## CaIn2Po4 (space group I422)
PET-MAD-S 1.6 (machine-learned potential) results
Hill-averaged shear modulus G_H: 7.37 GPa
Hill-averaged Young's modulus: 20.11 GPa
stiffness matrix element C11: 26.94 GPa
stiffness matrix element C12: 24.47 GPa
stiffness matrix element C13: 17.15 GPa
stiffness matrix element C33: 56.74 GPa

## Nb10Pb7 (space group P-31m), -0.8% biaxial strain parallel to (0001)
DFT-PBEsol results
volume per atom: 20.5 A^3/atom

## Y5Mo2O12 (space group C2/m), uniaxially strained by +3% along [100]
SevenNet-0 (machine-learned potential) results
E(ε) − E(0): 6.685 meV/atom
uniaxial stress (tension positive): 5.193 GPa

## C26H16O2 (space group P2/c)
rVV10 results
formation energy per atom: -0.13 eV/atom

## Zr3Si3N8 (space group R3)
PET-OMat-S (machine-learned potential) results
remark: without LO-TO splitting
ω_max(Γ): 890 1/cm

## Al6NP4As (space group P3m1)
DFT-r2SCAN results
strong optical absorption onset E_onset at 10 μm⁻¹: 3.761 eV
reflectance at 589 nm: 24.83 %
index of refraction n for 589 nm light: 2.983
extinction coefficient at 589 nm: 0.090
index of refraction n for 193 nm light: 1.889
extinction coefficient at 193 nm: 2.738

## C10H7Cl2NO3S (space group P-1)
rVV10 results
computed bandgap energy: 2.54 eV

## SrCuInS3 (space group Cmcm)
DFT (LDA) results
remark: doubtful: it includes the strain energy of another functional's geometry
formation energy per atom: -1.17 eV/atom

## Nb5Ru (space group P4/mmm), +1% biaxial strain parallel to (001)
DFT-r2SCAN results
N(E) within ~0.2 eV of E_F: 0.743 states/eV per atom
E(ε) − E(0): 3.409 meV/atom
half-trace of the in-plane stress tensor (compression negative): 3.436 GPa

## MgSb2O6 (space group C2/m)
DFT-PBEsol results
extinction coefficient at 193 nm: 0.516

## Sc2O3 (space group R-3)
CHGNet 0.3.0 (machine-learned potential) results
volume per atom: 12.6 A^3/atom
experiment: Sc2O3 (Ia-3): volume 11.80 Å³/atom (diffraction)

## HfMo3V2N6 (space group P3m1)
DFT-r2SCAN results
mass density: 9.177 g/cm^3
mean distance to the closest neighbouring atom: 2.128 Å
length of lattice vector a: 2.857 Å
c: 16.70 Å
average V-site bond length (6 nearest neighbors): 2.076 Å

## Ti2Cu7 (space group C2/m)
EAM (force field) results
remark: without LO-TO splitting
ω_max(Γ): 365 1/cm

## Hf3Zr2C4N (space group R3m)
rMS-RPBEl results
N(E) within ~0.2 eV of E_F: 0.155 states/eV per atom

## SrCuMnGe2 (space group I-4m2)
DFT-PBEsol results
stiffness matrix element C13: 53.55 GPa
stiffness matrix element C33: 119.4 GPa
stiffness matrix element C44: 54.70 GPa
largest local magnetic moment (spin contribution): 3.189 μB
magnetocrystalline anisotropy energy E_MCA (positive favors an easy axis): -0.007 meV/atom
K_u: -0.064 MJ/m³

## SrLaCu2Ga12 (space group I4/mmm)
DFT-PBEsol results
volume per atom: 18.4 A^3/atom

## MnGaNO (space group Pca2_1)
AM05 results
remark: not the ground state
magnetic moment: 1.25 μB/atom

## As2S2Se (space group R3m), +1% (0001) biaxial strain, out-of-plane dimension fixed
HLE17 results
directionally averaged hole effective mass (harmonic mean): 0.664 m0

## Sr2NCl (space group R-3m)
PET-OMat-S (machine-learned potential) results
volume per atom: 23.6 A^3/atom
experiment: volume 22.81 Å³/atom (diffraction)

## SrFe2Se4 (space group I4/m)
DFT-PBEsol results
length of lattice vector a: 7.562 Å
c: 5.186 Å
mass density: 5.770 g/cm^3
mean distance to the closest neighbouring atom: 2.380 Å
minimum first-shell coordination distance d_min of Se: 2.237 Å
longest center-to-vertex distance in the Se coordination polyhedron: 2.237 Å

## Ta3V3N10 (space group Amm2)
DFT-r2SCAN results
volume per atom: 11.8 A^3/atom

## CoGa2O6 (space group Pnnm), spins ferromagnetic
DFT-PBEsol results
formation energy per atom: -1.23 eV/atom

## Hf2TaZrS8 (space group P3m1)
vdW-DF-C09 results
formation energy per atom: -1.76 eV/atom

## PbCdSe2 (space group Pmmn), constrained to the PbZnSe2 lattice
DFT-HSE06 results
computed bandgap energy: 0.59 eV

## Co2NiGa (space group P4/mmm)
DFT-PBEsol results
N(E) within ~0.2 eV of E_F: 1.300 states/eV per atom
average band velocity magnitude at E_F: 1.650 10⁵ m/s
spin polarisation near the Fermi level: -78.57 %
largest local magnetic moment (spin contribution): 1.365 μB

## Sr2SI2 (space group R-3m)
rVV10 results
remark: without LO-TO splitting
ω_max(Γ): 213 1/cm

## SrInSn4 (space group Immm)
WC results
remark: doubtful: it includes the strain energy of another functional's geometry
formation energy per atom: -0.32 eV/atom

## Ba3MoSe6 (space group C2/m)
DFT (LDA) results
remark: doubtful: it includes the strain energy of another functional's geometry
formation energy per atom: -1.16 eV/atom

## Cs2H2SSe (space group P-1)
MGGAC results
computed bandgap energy: 4.09 eV

## Sr2FeTaO6 (space group P4/mmm)
DFT-PBEsol results
magnetic moment: 0.36 μB/atom

## anatase-type ZrO2 (space group I4_1/amd)
DFT (LDA) results
remark: doubtful: it includes the strain energy of another functional's geometry
relative energy E_rel (reference: Pbcn structure): 10.83 meV/atom

## TaRuCu4 (space group F-43m)
SCAN+rVV10 results
volume per atom: 12.2 A^3/atom